First-principles data

crystal  space group  system  method  remark  result  observed
Ag2Au  No. 63  lattice fixed to that of Ag2In  r²SCAN  -  average DOS within approximately ±0.2 eV of the Fermi level 0.277 states/eV per atom; direction-averaged Drude plasma frequency 7.741 eV; ρ_0λ averaged over transport directions 10.42 10⁻¹⁶ Ω m²  -
Sn3ZrS7Te  No. 156  -  rVV10  -  lattice constant a 3.769 Å; lattice constant c 23.84 Å; mass per unit volume 4.525 g/cm^3; average nearest-neighbor distance 2.646 Å  -
Ru2AgNi  No. 99  -  r²SCAN  -  average DOS within approximately ±0.2 eV of the Fermi level 1.064 states/eV per atom; average Fermi velocity 3.560 10⁵ m/s; direction-averaged Drude plasma frequency 5.835 eV; free-carrier plasma energy in the ab plane 6.422 eV; Drude ħω_p (c-axis component) 4.432 eV; ρ_0λ averaged over transport directions 6.636 10⁻¹⁶ Ω m²  -
AlRuPdIn  F-43m  -  TASK  -  average DOS within approximately ±0.2 eV of the Fermi level 0.374 states/eV per atom; average Fermi velocity 5.526 10⁵ m/s  -
Y3MoO6  No. 148  -  HSE  -  magnetic moment 0.30 μB/atom  -
BaLaNi2Sb2  No. 164  -  GGA-PBEsol  -  bulk modulus B 71 GPa  -
BaSrGe  F-43m  -  HSE  -  V/N 40.8 A^3/atom  -
LaScCu2O2Te2  No. 99  -  HSE  -  mass per unit volume 6.612 g/cm^3; average nearest-neighbor distance 2.429 Å; lattice constant a 3.985 Å; lattice constant c 9.461 Å; mean bond length between the Sc site and its 4 nearest neighbours 2.153 Å  -
L12 TiPd3  -  under biaxial strain of +2% in the (001) plane  r²SCAN  -  lowest zone-centre optic mode frequency (negative when imaginary) 116.6 cm^-1  -
InGa2P2Sb  No. 44  -  r²SCAN  doubtful  m_h* (harmonic average over directions) 0.129 mₑ  -
NiB  Cmcm  -  TM  -  V/N 7.8 A^3/atom  volume = 8.02 Å³/atom (diffraction)
CdN6  C2  -  HSE06+BSE  -  binding energy of the lowest zero-momentum exciton 1.224 eV; lowest bright exciton energy 2.935 eV  -
SiP  No. 166  under biaxial strain of +2% in the (0001) plane  HSE06+D3(BJ)  -  calculated band-gap energy 0.86 eV  unstrained SiP (Cmc21): band gap = 1.71 eV
LaSnSbSe6  No. 149  -  r²SCAN  -  ΔH_f -0.70 eV atom⁻¹  -
KPdO6Br  P312  -  GW (G0W0@HSE06)  -  calculated band-gap energy 4.13 eV  -
Rh3Hg2Sb  No. 164  -  GGA-PBEsol  -  V/N 16.5 A^3/atom  -
VMo2B2  No. 127  -  PET-OMAD-S (machine-learned potential)  -  ΔH_f -0.62 eV atom⁻¹  -
K3NaSe4O10  Pm  -  MACE-MPA-0+D3(BJ) (machine-learned potential)  -  ΔH_f -1.34 eV atom⁻¹  -
In2Al2PSb3  No. 25  -  GGA-PBEsol  -  G_H 26.54 GPa; Young's modulus (Voigt–Reuss–Hill average) 68.26 GPa; max. Γ phonon freq. (computed cell) 384.1 cm^-1; Hill-averaged Poisson ratio 0.286; theoretical Vickers hardness (H_v, empirical model) 4.007 GPa; v_L (polycrystal) 4.288 km/s  -
Pd4CuAuSn4  No. 12  -  HSE12s  -  average DOS within approximately ±0.4 eV of the Fermi level 0.250 states/eV per atom; alloy formation enthalpy from the P-3m1 parent compounds Pd2AuSn2 and Pd2CuSn2 2.122 meV per atom  -
Al6Ge5  No. 167  -  GW (G0W0@r²SCAN)  -  calculated band-gap energy 0.78 eV  -
CaCd4Zn2  I4/mmm  -  MACE-MPA-0 (machine-learned potential)  without LO-TO splitting  highest optical phonon frequency at Γ 152 cm^-1  -
KBeSb  No. 187  -  vdW-DF2  -  m_h* (harmonic average over directions) 0.320 mₑ; G_H 21.31 GPa; Young's modulus (Voigt–Reuss–Hill average) 51.57 GPa; elastic modulus C11 89.16 GPa; elastic modulus C12 20.32 GPa  -
CdHgZn2Se4  No. 8  +2% axial strain along [100] at fixed cross-section  HLE17  -  calculated direct gap E_g,dir 1.069 eV  -
RuAl  No. 131  -  optPBE-vdW  -  average DOS within approximately ±0.2 eV of the Fermi level 1.129 states/eV per atom  -
NiBi2  No. 12  uniaxial strain ∥ [001]: +2.4%  HSE  -  V/N 23.7 A^3/atom  -
TaMo  No. 67  -  AM05  -  ΔH_f -0.07 eV atom⁻¹  -
Au2SnSb2  R-3m  -  HSE  doubtful: it includes the strain energy of another functional's geometry  ΔH_f -0.01 eV atom⁻¹  -
Ga3AlP2Sb2  No. 35  uniaxial strain ∥ [001]: +3%  B3LYP  -  lowest zone-centre optic mode frequency (negative when imaginary) 77.97 cm^-1  -
Nb4VCr  No. 38  -  r²SCAN  -  mass per unit volume 8.118 g/cm^3; average nearest-neighbor distance 2.651 Å; lattice constant a 3.185 Å; length of lattice vector b 4.619 Å; lattice constant c 13.20 Å; average distance between V and its 8 nearest neighbours 2.761 Å  -
ordered Ga0.6Al0.4N  No. 119  -  r²SCANh  -  calculated direct gap E_g,dir 3.680 eV  Ga0.6Al0.4N (alloy, wurtzite, P63mc): band gap = 4.22 eV (film, 295 K, optical transmission)
Ba2MgS2Br2  No. 139  -  TPSSh  -  calculated band-gap energy 3.21 eV  -